According to DFT (LDA), orthorhombic V3CrMo in Cmcm, No. 63 has a calculated band gap of 0.00 eV. According to N12, trigonal Zr2CN in P3m1, No. 156 has a calculated band gap of 0.00 eV. At the HSE03 level, orthorhombic MoAu in Pmmn, No. 59 shows a calculated band gap of 0.00 eV. At the DFT (LDA) level, rock-salt PbSe in Fm-3m (at 2 GPa) shows a calculated band gap of 0.16 eV. Measurements on PbSe (Fm-3m) at ambient pressure find a band gap of 0.27 eV (powder, diffuse reflectance). At the DFT (PBEsol) level, orthorhombic ScTaO4 (scandium tantalate) in Cmmm, No. 65 shows a calculated band gap of 2.60 eV. According to HISS, tetragonal In2GeTe in I-42d, No. 122 (ε_biax = +1.6% in the (001) plane, all other strains zero) has a calculated band gap of 0.62 eV. According to HISS, NaO3 in P21 (at 20 GPa) has a calculated band gap of 0.00 eV. At the SCAN0 level, orthorhombic SiC (silicon carbide) in Imm2, No. 44 ((001) biaxial strain, ε = +1.5%) shows a calculated band gap of 1.89 eV. Experiment gives unstrained SiC (hexagonal, P63mc) a band gap of 2.86 eV (single crystal). According to hybrid DFT (HSE06), tetragonal TiGaSb in P4/nmm, No. 129 has a calculated band gap of 0.00 eV. According to DFT (PBEsol), tetragonal TaNi4 in I4/m, No. 87 has a calculated band gap of 0.00 eV. According to HSE06+D3, S in Cmme (at 1 GPa) has a calculated band gap of 1.66 eV. Experimentally, S (Fddd) at ambient pressure has a band gap of 2.6 eV (300 K). According to SCAN+rVV10, YSi2 in P6/mmm (+2.4% uniaxial strain along [1-100]) has a calculated band gap of 0.00 eV. As measured, unstrained YSi2 (phase not stated) has a band gap of 0 eV (metallic, no gap). According to hybrid DFT (HSE06), ZnPbSn2P3Sb in P1 has a calculated band gap of 0.46 eV. At the hybrid DFT (HSE06) level, orthorhombic ordered Cd0.5Zn0.5Te in Pmm2, No. 25 ((001) biaxial strain, ε = -1%) shows a calculated band gap of 1.74 eV. According to DD-RSH-CAM, Ga2Al3P2Sb3 in R3m (at 1.5 GPa) has a calculated band gap of 0.96 eV. At the DFT (r2SCAN) level, CoIr3Sb4Te4 in R3 (+2.4% biaxial strain in the (0001) plane, other dimensions held) shows a calculated band gap of 0.66 eV. According to LDA+U, tetragonal CaMo2O4 in I41/amd, No. 141 has a calculated band gap of 1.64 eV. At the revTPSS level, Ti2ZnN MAX phase shows a calculated band gap of 0.00 eV. At the hybrid DFT (HSE06) level, orthorhombic HfMoGe in Pnma, No. 62 ((010) biaxial strain, ε = +0.5%) shows a calculated band gap of 0.00 eV. According to hybrid DFT (HSE06), Zn5NiO6 in C2/m has a calculated band gap of 2.69 eV. At the hybrid DFT (HSE06) level, trigonal CsK2Cl3 in P-3m1, No. 164 shows a calculated band gap of 6.28 eV. According to DFT (r2SCAN), tetragonal Sm2ZnAl in P4/mmm, No. 123 (constrained to the Sm2ZnIn lattice) has a calculated band gap of 0.00 eV. According to WC, AlLaAgIn in F-43m (on the lattice of MgLaAgIn) has a calculated band gap of 0.00 eV. At the hybrid DFT (HSE06) level, rhombohedral LaCuO3 ((10-10) biaxial strain, ε = -1.5%) (remark: doubtful) shows a calculated band gap of 0.43 eV. According to PBE0-1/3+SOC, monoclinic CsNaGe2F6 in Pm, No. 6 has a calculated band gap of 6.45 eV. According to hybrid DFT (HSE06), rhombohedral RbK2LaBr6 in R3, No. 146 (ε_biax = +1% in the (0001) plane, all other strains zero) has a calculated band gap of 5.70 eV. At the hybrid DFT (HSE06) level, tetragonal CaCuO2 in P4/mmm, No. 123 (+2% uniaxial strain parallel to [100]) shows a calculated band gap of 0.00 eV. In experiments on unstrained CaCuO2 (P4/mmm), the band gap is 1.5 eV. According to HSE06+D3(BJ), orthorhombic AgNCO in Cmcm, No. 63 has a calculated band gap of 3.48 eV. Experimentally, AgNCO (Cmcm) has an optical gap of 4.0 eV (optical). At the DFT (LDA) level, rhombohedral Zn8S6SeTe in R3m, No. 160 shows a calculated band gap of 0.00 eV. According to HSE12s, orthorhombic NbWMo2 in Imm2, No. 44 has a calculated band gap of 0.00 eV. At the DD-RSH-CAM level, calcite LuBO3 in R-3c shows a calculated band gap of 8.86 eV. At the r2SCAN+rVV10 level, zinc-blende gallium antimonide in F-43m, No. 216 ((111) biaxial strain, ε = -1.2%) shows a calculated band gap of 0.54 eV. In experiments on unstrained GaSb (sphalerite, F-43m), the band gap is 0.7 eV.